formula	symmetry	system	functional	remark	theoretical energy band gap [eV]	experiment
Cu₂AsBr	#156	-	r2SCAN	-	0.00	-
Nb3WNi4Si4	Pm	-2.4% biaxial strain in the (001) plane	PBE	-	0.00	-
Cd₃Se₂Te	#156	biaxial ε∥ = +3%, (0001) plane	B3LYP	-	1.20	-
Ag₃In₃SnSb	#25	-	r2SCAN	-	0.00	-
TaMnRuAl	#216	biaxial ε∥ = -1%, (001) plane	vdW-DF-cx	-	0.00	-
hexagonal GaP	-	biaxial ε∥ = +4.5%, (112̄0) plane	HSE06@PBE	-	1.65	GaP (wurtzite, P63mc): band gap 2.13 eV (nanostructure, 4 K)
Ga3PAs2	Imm2	-	HSE03	-	1.30	-
Ni₃Cu₃Sn₂	#38	biaxial ε∥ = +0.75%, (001) plane	optB88-vdW	-	0.00	-
LiNbO₃	#12	under uniaxial strain of +0.8% in the [010] direction	PBEsol	-	3.63	unstrained LiNbO3 (R3c): optical gap 3.7 eV (single crystal)
Cd₄SSeTe₂	#156	+1.5% biaxial strain in (0001), no Poisson relaxation	HSE06@PBE	-	0.82	-
Be₂Ge	#225	+2.25% biaxial strain in (110), no Poisson relaxation	PBEsol	-	0.00	-
ordered InTe₀.₅Se₀.₅	#156	-	r2SCAN	-	0.57	-
Au₂HgSn	#187	pressure: 2 GPa	PBEsol	-	0.00	-
Pb2HfSnO6	Pmm2	-	RPBE	-	2.79	-
TcO₂	#136	-	optB86b-vdW	-	0.00	-
ceria (CeO2)	Fm-3m	-	RPBE	-	1.93	band gap 3.2 eV (fluorite, single crystal, UV-visible absorption)
WHf₂SiO₈	#143	with the lattice vectors of WGe₂SiO₈	rev-vdW-DF2	doubtful: the gap is so narrow that the bands may be crossed or inverted	0.02	-
In8SeSTe6	Cmm2	at 3 GPa	PBEsol0	doubtful: the step to a band edge, which was taken from another method's bands, may not hold here	0.68	-
LiMgPtSn	#216	-	optB88-vdW	-	0.00	-
smithsonite (ZnCO₃)	#167	biaxial ε∥ = +1.5%, (0001) plane	GW (G0W0 from PBE)	-	6.14	-
InGa₂Sb₃	#44	pressure: 1 GPa	PBE	doubtful: so small a gap may close between the k-points	0.02	-
ordered PbS₀.₅Se₀.₅	-	two-dimensional crystal, ε_biax = -1.5% in plane	PBE0@PBE	-	2.21	-
Ca₃Ru₂S₇	#12	pressure: 1 GPa	PBEsol	-	0.00	-
PdP₂	#15	-	PBE	-	0.34	band gap 0.65 eV
Bi₂S₃	-	two-dimensional crystal, with the lattice vectors of Bi₂Se₃	HSE06@PBE	-	1.41	-
hexagonal WN	#187	biaxial ε∥ = -1.2%, (0001) plane	r2SCAN	-	0.00	-
TiTa₂N₃	#139	-	PBEsol	-	0.00	-
normal spinel Mg₂SnO₄	-	-	PBE	-	2.16	-
ordered InAs₀.₂Sb₀.₈	#123	-	LDA	-	0.00	-
AgH₂AlCO₅	#74	-	LDA	-	2.42	-
NiSn₂Sb₂	#164	pressure: 2 GPa	PBE	-	0.00	-
ordered Hf₀.₂₅Zr₀.₇₅O₂	#12	-	PBEsol	-	3.32	-